{"formula": "Ni3Sb", "sg": "No. 194", "case": "under biaxial strain of +1% in the (0001) plane", "xc": "PBEsol", "volume [Å³/atom]": 12.6, "expt.": "unstrained Ni3Sb (Pmmn): volume = 13.02 Å³/atom (diffraction)"}
{"formula": "In3GaAs2Sb2", "sg": "No. 115", "xc": "MACE-MPA-0+D3(BJ) (machine-learned potential)", "volume [Å³/atom]": 30.2}
{"formula": "PbSiCSe", "sg": "No. 160", "case": "at 2 GPa", "xc": "GLLB-SC", "remark": "doubtful", "hole mass (harmonic mean over directions) [m_e]": 0.503}
{"formula": "Ni4PtGe", "sg": "No. 187", "xc": "r²SCAN", "energy of formation [eV/atom]": -0.07}
{"formula": "ZnNiPCl", "sg": "No. 119", "case": "at 1.5 GPa", "xc": "PW91", "density of states within about 0.2 eV of the Fermi level [states/eV per atom]": 0.557}
{"formula": "ScGaO3", "sg": "R32", "xc": "B3LYP+D3(BJ)", "theoretical smallest direct gap [eV]": 5.789}
{"formula": "Hf4TiGeSi2O16", "sg": "No. 115", "xc": "LDA", "volume [Å³/atom]": 11.0}
{"formula": "Eu2ReB2", "sg": "No. 62", "xc": "PBE+U", "energy of formation [eV/atom]": 0.30}
{"formula": "MgS", "sg": "No. 186", "case": "under biaxial strain of +2% in the (0001) plane", "xc": "PET-OMat-S (machine-learned potential)", "volume [Å³/atom]": 23.6, "expt.": "unstrained MgS (Fm-3m): volume = 17.61 Å³/atom (diffraction)"}
{"formula": "W2NbCrN4", "sg": "No. 156", "case": "under biaxial strain of -2% in the (0001) plane", "xc": "PBEsol", "volume [Å³/atom]": 9.4}
{"formula": "rhombohedral BiAlO3", "xc": "PBE", "volume [Å³/atom]": 11.5}
{"formula": "Ge4S3Se5", "sg": "No. 5", "case": "under biaxial strain of -2% in the (001) plane", "xc": "PBE", "volume [Å³/atom]": 27.1}
{"formula": "HfNbTi2O8", "sg": "No. 89", "xc": "PBEsol", "energy of formation [eV/atom]": -3.10}
{"formula": "GaAlP2", "sg": "No. 115", "xc": "r2SCAN+D3(BJ)", "volume [Å³/atom]": 20.3}
{"formula": "PtPb", "sg": "P63/mmc", "case": "+1% biaxial strain in the (10-10) plane", "xc": "PBEsol", "lattice constant c [Å]": 5.520, "density [g/cm³]": 15.21, "mean distance to the nearest neighbour [Å]": 2.795, "shortest distance from Pt to its first shell of neighbours [Å]": 2.760, "longest distance from Pt to its first shell of neighbours [Å]": 2.837, "strain normal to the (10-10) plane [%]": -1.261, "expt.": "unstrained PtPb (anti-NiAs type, P63/mmc): a = 4.258, c = 5.467 Å (298 K)"}
{"formula": "Hf2ZrSSe5", "sg": "No. 156", "case": "under biaxial strain of +1% in the (0001) plane", "xc": "PBE+D3(BJ)", "lattice constant a [Å]": 3.743, "lattice constant c [Å]": 17.96, "density [g/cm³]": 6.668, "mean distance to the nearest neighbour [Å]": 2.651, "shortest distance from Se to its first shell of neighbours [Å]": 2.672, "longest distance from Se to its first shell of neighbours [Å]": 2.704}